| crystal | space group | system | theory | remark | result | measured |
|---|---|---|---|---|---|---|
| HgZn3Se2Te2 | R3m | +2% uniaxial strain along [1-100], other dimensions held | DFT (PBEsol) | - | strain-induced change in total energy 2.542 meV/atom; uniaxial tensile stress (negative in compression) 1.539 GPa | - |
| monoclinic Cl₂F₂V | P2/c | at 4.5 GPa | r2SCAN meta-GGA | - | magnetic moment per atom 0.20 μB per atom | - |
| LaNi2P2 | I4/mmm | - | PET-OMAD-S (machine-learned potential) | - | mean atomic volume 14.9 A^3/atom | volume = 15.47 Å³/atom (diffraction) |
| tetragonal Pt₂Ta₅Zr | P-4m2 | - | SG4 | - | E_form -0.45 eV per atom | - |
| orthorhombic B₃CY₂ | Imm2 | - | DFT (PBEsol) | - | softest optical mode frequency at q = 0 (negative if unstable) 183.8 1/cm | - |
| monoclinic As₃CuPb₂ | Cc | - | r2SCAN meta-GGA | - | average distance from the Pb site to its 4 nearest neighbors 2.758 Å | - |
| TiTa7 | P4/mmm | - | PET-OMat-S (machine-learned potential) | - | E_form 0.02 eV per atom | - |
| tetragonal AlGeKO₄ | I-4 | - | DFT-LDA | - | directionally averaged hole effective mass (harmonic mean) 3.930 m0 | - |
| Cd3ZnSe3Te | P3m1 | - | DFT-LDA | - | E_form -0.50 eV per atom | - |
| hexagonal BBaFMgO₃ | P-6 | - | r2SCAN+D3(BJ)-ATM | - | E_form -3.23 eV per atom | - |
| cubic Ge₅N₈Si | F-43m | (111) plane strained biaxially by -0.75% | PET-OMat-S (machine-learned potential) | - | strain-induced change in total energy 2.048 meV/atom; half-trace of the in-plane stress tensor (compression negative) -4.467 GPa | - |
| Sr3CaS2O2 | Cmmm | - | HSE06 hybrid DFT | doubtful: it includes the strain energy of another functional's geometry | E_form -2.28 eV per atom | - |
| hexagonal O₃PdSr | P6₃22 | - | B3PW91 | - | calculated direct gap E_g,dir 3.944 eV | - |
| BaPt4Ga | F-43m | - | SCAN+rVV10 | - | calculated band gap 0.00 eV | - |
| CaSiTeO6 | P-6c2 | +1.5% uniaxial strain along [0001] | DFT (PBEsol) | - | mean atomic volume 12.1 A^3/atom | - |
| hexagonal CHfNbSn | P6₃mc | - | MACE-MPA-0 (machine-learned potential) | - | E_form -0.65 eV per atom | - |